Simulation summary

Q: What does rev-vdW-DF2 give for a substitutional aluminum impurity at the tin site in PbCl2-type SnCl2 (with 12.5% aluminum)?
A: The net spin moment of the cell is 1 μB and the largest spin moment on one atom is 0.202 μB.

Q: What does DFT (PBE) give for a CrHf2N3(10-10) slab [P-3m1] (slab thickness = 8.2 Å)?
A: The mean distance to the nearest neighbour is 2.053 Å, the distance between the film's outermost nuclei is 7.041 Å and the shortest distance between two atoms is 1.835 Å.

Q: What does DFT (PBEsol) give for a CuAl(100) slab [C2/m] (slab thickness = 11.3 Å)?
A: The work function is 4.67 eV.

Task: estimate the PBE+D3(BJ) result for a substitutional selenium impurity at the sulfur site in cubic CdS [F-43m] (1 in every 16 substituted) (remark: doubtful: it includes the strain energy of another functional's geometry).
Answer: substitution energy 0.31 eV

Q: What does DFT (PBE) give for the (110) surface plane of tetrataenite (NiFe) (slab thickness = 8.7 Å)?
A: The net moment is 1.70 μB/atom.

Q: What does r2SCAN meta-GGA give for Al5Ni [P2/m]?
A: The energy of formation is -0.15 eV/atom.

Q: What does DFT (PBEsol) give for a B2PSb(11-20) slab [P3m1] (slab thickness = 8.7 Å) (remark: doubtful: it includes the strain energy of another functional's geometry)?
A: The surface energy is 1.00 J/m2.

Q: What does HSE06+D3(BJ)-ATM give for a GaIn4As5(100) slab [Imm2] (slab thickness = 8.6 Å)?
A: The electron affinity is 3.90 eV.

Task: estimate the PW91 result for a substitutional bromine impurity at the sulfur site (site 3 of 3) in α′-Ga2S3 [Cc] (1 in every 18 substituted) (remark: doubtful: it includes the strain energy of another functional's geometry).
Answer: substitution energy 0.86 eV

Q: What does RPBE give for the (110) surface of CuAlTe2 [I-42d] (10.8 Å film)?
A: The ionization energy is 4.96 eV.

Q: What does DFT (PBEsol) give for NiAl [Cmmm] (under +1.6% of biaxial strain in the (110) plane)?
A: The lattice constant a is 4.006 Å, the lattice constant b is 4.113 Å and the lattice constant c is 2.909 Å.

Q: What does DFT (PBEsol) give for a MoHfN2(11-20) slab [P-6m2] (slab thickness = 3.6 Å)?
A: The density of states within about 0.2 eV of the Fermi level is 0.578 states/eV per atom.

Task: estimate the PBEsol+D3(BJ) result for an Al4GaP5(100) slab [Imm2] (slab thickness = 7.8 Å).
Answer: electron affinity 4.32 eV

Q: What does DFT (PBE) give for SnGeSi10 [Pm] (remark: doubtful: it includes the strain energy of another functional's geometry)?
A: The energy of mixing from GeSi5 and SnSi5 in the P2/m structure is 0.668 meV/atom.

Q: What does DFT (PBEsol) give for F substituting for O (next to 1 Ti and 1 W) in TiWO5 [Pmn21] (10% F)?
A: The density of states within about 0.4 eV of the Fermi level is 0.228 states/eV per atom.

Q: What does r2SCAN+D3(BJ) give for a neutral In vacancy (site 1 of 2) in In2GaAlP4 [I-4] (32-atom cell) (remark: doubtful)?
A: The net spin moment of the cell is 0.182 μB and the largest spin moment on one atom is 0.023 μB.

Q: What does DFT (PBE) give for a L10 CuAu(110) slab [P4/mmm] (slab thickness = 4.0 Å) (remark: doubtful: it includes the strain energy of another functional's geometry)?
A: The surface energy is 1.10 J/m2.

Q: What does PBE+D3 give for the neutral gallium vacancy (site 2 of 2) in epsilon-GaSe (32-atom supercell)?
A: The theoretical widest gap near the Fermi level is 0.376 eV and the theoretical gap between filled and empty levels is 0.000 eV.
Measurements on undoped GaSe (hexagonal layered, P-6m2) find a band gap of 2.01 eV (300 K, photoluminescence).

Task: estimate the rigid-ion Morse (force field) result for a LiNbO3-type TiZnO3(11-20) slab [R3c] (slab thickness = 5.1 Å).
Answer: surface energy 1.64 J/m2

Q: What does DFT (PBE) give for a neutral Zr vacancy in HfZrO4 [P-4m2] (under +2.4% of biaxial strain in the (001) plane, 24-atom cell)?
A: The theoretical widest gap near the Fermi level is 3.408 eV and the theoretical gap between filled and empty levels is 0.325 eV.

Q: What does PBEsol+D3(BJ) give for Zn2C [P42/mnm]?
A: The density of states within about 0.2 eV of the Fermi level is 0.097 states/eV per atom.

Task: estimate the PBE0 result for the (11-20) surface of ScCdInO4 [R3m] (3.4 Å film).
Answer: ionization energy 7.33 eV

Q: What does DFT-LDA give for a (110) film of InP (about 12 Å thick, with As for the outermost P)?
A: The electron affinity is 4.20 eV.

Q: What does HSE06@PBE give for a 2D sheet of MoSSe [P6_3mc] (2 ML) (remark: doubtful)?
A: The electron affinity is 3.23 eV.